Computed values

## Al$_{2}$BP$_{3}$ (C222$_{1}$), C2 ordered phase
DFT-PBEsol results
volume per atom: 17.0 Å^3/atom

## As$_{3}$In$_{5}$P$_{2}$ (Imm2), biaxial ε$_{∥}$ = -0.75%, (010) plane
DFT-PBEsol results
volume per atom: 26.7 Å^3/atom

## Al$_{2}$AsInSb$_{2}$ (P3m1)
DFT-PBEsol results
volume per atom: 28.9 Å^3/atom

## Cl$_{2}$K$_{5}$N (P4/mmm)
SevenNet-0 (machine-learned potential) results
volume per atom: 40.2 Å^3/atom

## Mg2ZnO3 (C2/m)
DFT-PBE results
volume per atom: 9.8 Å^3/atom

## Se$_{2}$Zr (P-3m1)
GFN1-xTB (tight binding) results
remark: doubtful: it relaxed to a cell whose proportions differ from the given one's by over 8%
volume per atom: 24.4 Å^3/atom

## K2SnCl6 (P21/c), +1.6% biaxial strain in the (010) plane
PET-OMat-S (machine-learned potential) results
volume per atom: 31.7 Å^3/atom
experiment: unstrained K2SnCl6 (P4/mnc): volume 27.61 Å³/atom (diffraction)

## SnSi2 (P6/mmm)
DFT (LDA) results
remark: doubtful: it relaxed to a cell whose proportions differ from the given one's by over 8%
volume per atom: 19.3 Å^3/atom

## K$_{2}$SnTe$_{3}$ (Cmce), biaxial ε$_{∥}$ = -1.5%, (010) plane
PBE+D3 results
volume per atom: 36.0 Å^3/atom
experiment: unstrained K2SnTe3 (Cmce): volume 36.01 Å³/atom (170 K, diffraction)

## C$_{6}$Nb$_{3}$Ta$_{2}$V (C2/m), biaxial ε$_{∥}$ = +1.5%, (100) plane
PET-OMAD-S (machine-learned potential) results
volume per atom: 10.9 Å^3/atom

## indium gallium aluminum selenide (In$_{2}$GaAlSe$_{6}$) (R3, no. 146)
DFT-PBEsol results
volume per atom: 23.1 Å^3/atom

## TaNb2C3 (Cm)
DFT-r2SCAN results
volume per atom: 11.2 Å^3/atom

## MgO$_{2}$Zn (Pmc2$_{1}$)
PET-OMat-S (machine-learned potential) results
volume per atom: 12.3 Å^3/atom

## CuRbTe (P4/nmm), biaxial ε$_{∥}$ = +1%, (001) plane
DFT-PBE results
volume per atom: 30.6 Å^3/atom

## CdSb$_{2}$Sn (R3m), biaxial ε$_{∥}$ = -4.5%, (0001) plane
SevenNet-l3i5 (machine-learned potential) results
volume per atom: 34.9 Å^3/atom

## AlS$_{8}$V$_{4}$ (F-43m)
DFT-PBE results
volume per atom: 17.6 Å^3/atom

## Si$_{2}$TiV (Pmmm)
DFT (LDA) results
volume per atom: 13.1 Å^3/atom

## AgNb (P4/nmm), biaxial ε$_{∥}$ = +0.5%, (001) plane
DFT-r2SCAN results
volume per atom: 18.0 Å^3/atom

## Bi$_{4}$BrCl$_{3}$O$_{4}$ (Amm2)
PBE+D3(BJ) results
volume per atom: 19.2 Å^3/atom

## rock-salt CTi, biaxial ε$_{∥}$ = +1.5%, (001) plane
GFN1-xTB (tight binding) results
volume per atom: 10.0 Å^3/atom
experiment: unstrained CTi (Fm-3m): volume 10.13 Å³/atom (diffraction)

## Cd2HgZnSe4 (P3m1)
DFT-r2SCAN results
volume per atom: 27.5 Å^3/atom

## AsCuTe$_{2}$ (P-4m2)
PET-OMat-S (machine-learned potential) results
volume per atom: 28.9 Å^3/atom

## AlGa2N3 (Cmc21), +2.4% uniaxial strain along [010]
DFT-PBEsol results
volume per atom: 11.2 Å^3/atom

## cubic InN
BLYP results
volume per atom: 17.2 Å^3/atom
experiment: InN (P63mc): volume 15.39 Å³/atom (diffraction)

## B$_{3}$Ga$_{4}$P$_{7}$ (Cm), uniaxially strained by -1.5% along [001]
PET-OMAD-S (machine-learned potential) results
volume per atom: 15.8 Å^3/atom

## rock-salt HfN (Fm-3m), +2.4% biaxial strain in the (111) plane
PET-OMat-S (machine-learned potential) results
volume per atom: 12.0 Å^3/atom
experiment: unstrained HfN (Fm-3m): volume 11.53 Å³/atom (diffraction)

## Ge$_{3}$Si$_{11}$ (R3m)
DFT-PBEsol results
volume per atom: 20.6 Å^3/atom

## Cu (Fm-3m)
LAK results
volume per atom: 12.2 Å^3/atom
experiment: volume 11.79 Å³/atom (293 K, diffraction)

## B$_{2}$CoFe$_{2}$Mn (Cm), biaxial ε$_{∥}$ = +0.8%, (001) plane
SevenNet-0 (machine-learned potential) results
volume per atom: 9.0 Å^3/atom

## Sc2GeSiO7 (Cm), -3% biaxial strain in the (001) plane
MACE-MPA-0+D3(BJ) (machine-learned potential) results
volume per atom: 11.8 Å^3/atom

## epsilon-Ag$_{3}$Sn (Pmmn), uniaxially strained by +2.25% along [100]
DFT-PBE results
volume per atom: 19.6 Å^3/atom
experiment: unstrained Ag3Sn (Pmmn): volume 18.49 Å³/atom (diffraction)

## MoNbS$_{2}$Se$_{2}$ (P3m1)
PBE+D3(BJ) results
volume per atom: 19.1 Å^3/atom